With PET-OMat-S (machine-learned potential), we obtain for FeTi (space group Pm-3m) a Hill shear modulus of 93.75 GPa, an isotropic Young's modulus in the Voigt–Reuss–Hill (VRH) scheme of 240.3 GPa, a stiffness matrix element C11 of 347.1 GPa, a stiffness matrix element C12 of 101.3 GPa, a stiffness matrix element C44 of 78.11 GPa and a ν$_{H}$ of 0.281. In experiments on it, the C11 is 310 GPa (B2 (CsCl type), ultrasonic resonance and velocity), the C12 is 86 GPa (B2 (CsCl type), ultrasonic resonance and velocity) and the C44 is 74.9 GPa (B2 (CsCl type), ultrasonic resonance and velocity).
With r²SCAN+D3(BJ), we obtain for a nanosheet of HfSSe (space group C2/m, #12) (1 layer) a cleaving energy of 0.32 J/m^2.
Calculations on the (11-20) surface of Ga3As2Sb (space group P3m1) (4.1 Å film) with PBE+D3(BJ) yield an ionization potential (IP) of 5.04 eV.
With SevenNet-0 (machine-learned potential), we obtain for a neutral Si vacancy ($\mathrm{V_{Si}}$) (site 5 of 5) in NbSi$_{5}$C$_{6}$ (space group P3m1, #156) (48-atom cell, from the pure elements) a defect formation enthalpy ΔH$_{f}$ of 7.21 eV.
With PBE+D3(BJ), we obtain for a neutral Ga vacancy ($\mathrm{V_{Ga}}$) in Cu$_{2}$AlGaS$_{4}$ (space group P-3m1, #164) (32-atom cell) (remark: doubtful: the moment doesn't fit the electron count, so bands are partly filled on this k-mesh) a M$_{tot}$ per cell of 0.549 μB and a highest spin moment of any atom of 0.060 μB.
With PBE, we obtain for neutral Li at an interstitial site ($\mathrm{Li_{i}}$) in Ba$_{2}$CaWO$_{6}$ (space group I4/m, #87) (30-atom cell, from the pure elements) (remark: doubtful: it includes the strain energy of another functional's geometry) a defect formation enthalpy ΔH$_{f}$ of 1.57 eV.
Calculations on chalcopyrite LiInTe$_{2}$(1 1 0) (space group I-42d, #122) (6.9 Å film) with rev-vdW-DF2 yield an electron affinity χ of 4.06 eV.
With PBE, we obtain for the (110) surface of galena (PbS) (space group Fm-3m) (8.3 Å film) a computed band gap E$_{g}$ of 1.29 eV. Experiment gives bulk PbS (cubic, Fm-3m) a band gap of 0.41 eV (298 K).
Calculations on Na2Zn2AsSb (space group P4mm) with SevenNet-0 (machine-learned potential) yield a bulk modulus B$_{0}$ of 29 GPa.
With PBE, we obtain for TaGe$_{2}$Sb (space group R3m, #160) (remark: doubtful: it includes the strain energy of another functional's geometry) a formation energy from the elements of 0.26 eV atom⁻¹.
Calculations on Ge$_{3}$C(11-20) (space group P3m1, #156) (5.4 Å film) with PBE yield an E$_{vac}$ − E$_{F}$ of 4.64 eV.
Calculations on TiMo (space group Cmmm, #65) with PBE yield a density of states N(E) averaged over approximately E$_{F}$ ± 0.2 eV of 1.210 states/eV per atom and a mean carrier speed at the Fermi energy of 4.400 10⁵ m/s.
With PBEsol, we obtain for β-Si3N4 (space group P63/m) a computed band gap E$_{g}$ of 4.19 eV. When Si3N4 (amorphous) is measured, the band gap is 5.0 eV (stoichiometric).
Calculations on neutral antisite As on the Al sublattice ($\mathrm{As_{Al}}$) (site 6 of 6) in Al$_{2}$AsSb (space group P3m1, #156) (48-atom cell) with r2SCAN yield a mean outward displacement of first-shell atoms from the defect site of 0.132 Å and a largest atomic shift in the host crystal of 0.238 Å.
Calculations on a nanosheet of Sn$_{3}$ZnO$_{4}$ (space group Amm2, #38) (1 layer) with PBE+D3 yield a cleaving energy of 0.36 J/m^2.
With PBE, we obtain for the (110) surface of CoNiSi4 (space group I41/amd) (5.7 Å film) an average distance from each atom to its closest neighbor of 2.316 Å, a distance between the top and bottom atomic planes of the slab of 3.892 Å and a minimum interatomic distance of 2.288 Å.
With PBE, we obtain for B2 TiRu(1 1 0) (space group Pm-3m, #221) (8.7 Å film) an average distance from each atom to its closest neighbor of 2.605 Å, a distance between the top and bottom atomic planes of the slab of 6.526 Å and a minimum interatomic distance of 2.544 Å.
With PW91, we obtain for In$_{2}$Ga(0 1 0) (space group Fmmm, #69) (11.9 Å film) (remark: doubtful: it includes the strain energy of another functional's geometry) a specific surface energy of 0.35 J/m^2.
Calculations on Sc$_{3}$In$_{2}$N$_{5}$ (space group Immm, #71) with PBEsol yield a formation energy from the elements of -1.17 eV atom⁻¹.
With LDA, we obtain for a nanosheet of 1T-SnS$_{2}$ (2 layers) an ionization potential (IP) of 6.77 eV. Measurements on SnS2 (P-3m1) find an ionisation energy of 6.54 eV.
Calculations on TaSiC2 (space group P63mc) with SevenNet-l3i5 (machine-learned potential) (remark: without LO-TO splitting) yield a highest Γ-point phonon frequency of 742 cm^-1.
Calculations on AuPdSn$_{2}$(11-20) (space group P-3m1, #164) (8.4 Å film) with PBE yield a specific surface energy of 0.78 J/m^2.
With PBE, we obtain for InGaP$_{2}$(11-20) (space group P3m1, #156) (6.1 Å film) a computed lowest direct bandgap of 1.407 eV. In experiments on bulk Ga0.5In0.5P (alloy, F-43m), the band gap is 1.85 eV (direct).
Calculations on LiMgH$_{3}$(11-20) (space group R3c, #161) (7.4 Å film) with PBE yield an ionization potential (IP) of 5.36 eV.